According to r2SCAN, BaPd2Ga2 (space group P4/nmm) has a D_calc of 7.64 g cm⁻³, a ΔE vs. competing phases of 41 meV/atom, a cohesive energy of the solid of 3.88 eV per atom and a Fermi-level density of states of 0.53 per eV per atom.
According to r2SCAN, Au₂PaPb (space group Fm3̄m) has a heat of formation of -0.33 eV per atom.
At the DFT code (PBEsol) level, the GaN(101̄0) surface with 4 extra Mg and 3 missing Ga (configuration 574523) shows an energy relative to the starting structure of -0.06 eV.
According to PBEsol, the +3% strained diamond (111) surface with a mixed 1:1:1 F/NH₂/OLi termination (remark: counted from the hydrogen-terminated face) has an additional surface stress of -7.77 N/m.
According to VASP (PBE-D3), ATO-framework SiO₂ at T = 250 K and P = 6 bar (Kr/Ar mixture with 10% Kr, desorption pressure 0.02 bar) has an uptake difference q_ads − q_des of 0.410 mmol/g.
According to HSE06, F₂La₂PbS₃ (space group P4/nmm) has a calculated E_gap of 1.57 eV.
In the lab, CuSb3Zr2 (P-4m2) shows a volume of 22.51 Å³/atom (diffraction). At the r2SCAN level, CuSb₃Zr₂ (space group P4̄m2) shows a mean atomic volume of 22.2 Å^3/atom.
At the r2SCAN level, Gd₃Lu₂PbPt₂ (space group I4̄2m) (remark: the magnetic order is undecided) shows a net magnetic moment μ of 2.88 μB/atom.
According to r2SCAN, Mg2SiO4 (space group Fd-3m) has a net magnetic moment μ of 0.00 μB/atom.
At the PBE level, the (100) surface plane of L12 SiU₃ shows a surface energy of 1.98 J m-2.
At the DFT code (r2SCAN, Freysoldt) level, Si-doped AlGaN (55% Al, [Si] = 10^19.5 cm⁻³) grown at 1050 °C with Δμ(N) = −0.5 eV (remark: the most electrons that any dose of the donor gives) shows a log10 doping limit (cm⁻³) of 18.60.
At the r2SCAN+rVV10 level, the (001) surface of SrAgBi (space group P4/nmm) shows a work function of 2.40 eV.